DFT results

compound & symmetry & functional & K$_{0}$ [GPa] & experimental value \\
\hline
orthorhombic BeNb$_{3}$C & Cmcm & r²SCAN & 208 & - \\
tetragonal Tl$_{2}$Ge$_{2}$O$_{7}$ & P4$_{1}$2$_{1}$2 & r²SCAN & 139 & - \\
B2 cobalt aluminide & - & r²SCAN & 177 & bulk modulus 162 GPa \\
CuMg2AlS4 & Pmn21 & r²SCAN & 70 & - \\
Zn3SiO4(O2) & C2221 & r²SCAN & 110 & - \\
rhombohedral Sc$_{2}$B$_{2}$O & R$\bar{3}$m & r²SCAN & 192 & - \\
ε-tantalum nitride & P$\bar{6}$2m & r²SCAN & 327 & bulk modulus 288 GPa (powder, synchrotron X-ray diffraction in a diamond anvil cell) \\
Ta3C2 & P-3m1 & r²SCAN & 293 & - \\
rhombohedral GaTi$_{2}$N & R$\bar{3}$m & r²SCAN & 168 & GaTi2N (hexagonal): bulk modulus 189 GPa (from compression to about 50 GPa) \\
tetragonal AlRu$_{4}$Hf$_{6}$Y & P4/mmm & r²SCAN & 132 & - \\
Ta2WZn & Fm-3m & r²SCAN & 211 & - \\
rhombohedral Sn$_{3}$In$_{3}$Cd$_{2}$O$_{12}$ & R3 & GGA-PBEsol & 150 & - \\
tetragonal ordered Zr$_{0.5}$Ti$_{0.5}$Al$_{3}$ & P4/mmm & GGA-PBEsol & 110 & - \\
tetragonal WAl$_{2}$O$_{6}$ & P4$_{2}$/mnm & r²SCAN & 241 & - \\
Ga4Ti3O12 & C2/m & r²SCAN & 185 & - \\
LiCuS & P63/mmc & r²SCAN & 59 & - \\
tetragonal Zn$_{6}$P$_{3}$N & P4$_{2}$/nmc & r²SCAN & 82 & - \\
monoclinic TaCuO$_{3}$ & C2/m & r²SCAN+U & 63 & - \\
Zr2BeB3 & P6/mmm & r²SCAN & 206 & - \\
hexagonal SnIn$_{2}$Pt$_{3}$ & P6/mmm & r²SCAN & 138 & - \\
orthorhombic Ta$_{3}$N & Fddd & r²SCAN & 259 & - \\
cubic InTi$_{3}$ & Pm$\bar{3}$m & r²SCAN & 102 & - \\
orthorhombic PbGe$_{15}$O$_{32}$ & Cmmm & r²SCAN & 241 & - \\
hexagonal Ga$_{2}$Zn$_{3}$V$_{8}$TiC$_{4}$ & P$\bar{6}$m2 & r²SCAN & 169 & - \\